According to DFT (r2SCAN), In4GaN5 (I-4) has a volume per atom of 14.7 Å³ per atom.
At the DFT (r2SCAN) level, B-ditantalum pentoxide shows a volume per atom of 12.0 Å³ per atom. Experimentally, Ta2O5 (Pmmm) has a volume of 12.73 Å³/atom (diffraction).
According to DFT (r2SCAN), GaRh₅Ti₂ (#55) has a volume per atom of 14.0 Å³ per atom.
At the DFT (r2SCAN) level, N₃Ti₂Zn (#12) shows a volume per atom of 9.7 Å³ per atom.
At the r2SCAN+rVV10 level, Cs4In2BiSb3 (Cmcm) shows a volume per atom of 45.0 Å³ per atom.
According to hybrid DFT (HSE06), indium tellurate (#149) has a volume per atom of 12.3 Å³ per atom.
According to DFT (r2SCAN), B₂HfO₅ (#140) has a volume per atom of 10.0 Å³ per atom.
At the DFT (PBEsol) level, GeOSc (#129) shows a volume per atom of 15.3 Å³ per atom.
At the DFT (r2SCAN) level, CdIn (#63) shows a volume per atom of 24.1 Å³ per atom.
According to r2SCAN+rVV10, AsCs₃Te₃ (#15) has a volume per atom of 44.0 Å³ per atom.
According to r2SCAN+rVV10, GeNbRh (#62) has a volume per atom of 15.3 Å³ per atom.
According to optB86b-vdW, As₃Nb₄Te₂ (#160) has a volume per atom of 20.4 Å³ per atom.
According to DFT (r2SCAN), LaO₂₄Sr₇Ta₆V₂ (#146) has a volume per atom of 12.9 Å³ per atom.
At the DFT (r2SCAN) level, AuInSnTe₄ (#82) shows a volume per atom of 34.6 Å³ per atom.
At the r2SCAN+U level, K4ZnMnV4O14 (P-4) shows a volume per atom of 16.8 Å³ per atom.
At the DFT (r2SCAN) level, B₅C₅Na₄ (#12) shows a volume per atom of 10.2 Å³ per atom.
At the DFT (r2SCAN) level, Hg₃Se₇Zn₄ (#173) shows a volume per atom of 25.4 Å³ per atom.
According to DFT (r2SCAN), Sr7Ag3 (P63mc) has a volume per atom of 40.7 Å³ per atom.
According to DFT (r2SCAN), Cd₂KPrS₄ (#164) has a volume per atom of 26.9 Å³ per atom.
According to r2SCAN+rVV10, Ag₃SiTe₃ (#148) has a volume per atom of 27.8 Å³ per atom.
According to r2SCAN+rVV10, Cs3AlBi2 (P21/c) has a volume per atom of 47.3 Å³ per atom.
At the hybrid DFT (HSE06) level, CdPSb (#92) shows a volume per atom of 29.2 Å³ per atom.
According to DFT (r2SCAN), AcAu₅ (#191) has a volume per atom of 21.8 Å³ per atom.
At the r2SCAN+rVV10 level, NbS₄Tl₃ (#217) shows a volume per atom of 27.8 Å³ per atom.
At the r2SCAN+U level, infinite-layer CaCuO₂ shows a volume per atom of 11.7 Å³ per atom.
At the DFT (PBEsol) level, COsRe₂ (#187) shows a volume per atom of 12.0 Å³ per atom.
According to r2SCAN+rVV10, BiPdPr₄Te₃ (#160) has a volume per atom of 30.9 Å³ per atom.
At the r2SCAN+rVV10 level, Ca₂Cl₂O₂ (#12) shows a volume per atom of 19.2 Å³ per atom.
According to DFT (r2SCAN), ThCr2Si2-type As₂BaRu₂ (#139) has a volume per atom of 21.6 Å³ per atom.
At the r2SCAN+U level, 2H-CuO₂Y (#194) shows a volume per atom of 15.3 Å³ per atom.
At the r2SCAN+rVV10 level, GeTe2O8 (Cc) shows a volume per atom of 12.8 Å³ per atom.
At the DFT (r2SCAN) level, ordered Na₀.₂Li₀.₈F (#166) shows a volume per atom of 8.7 Å³ per atom.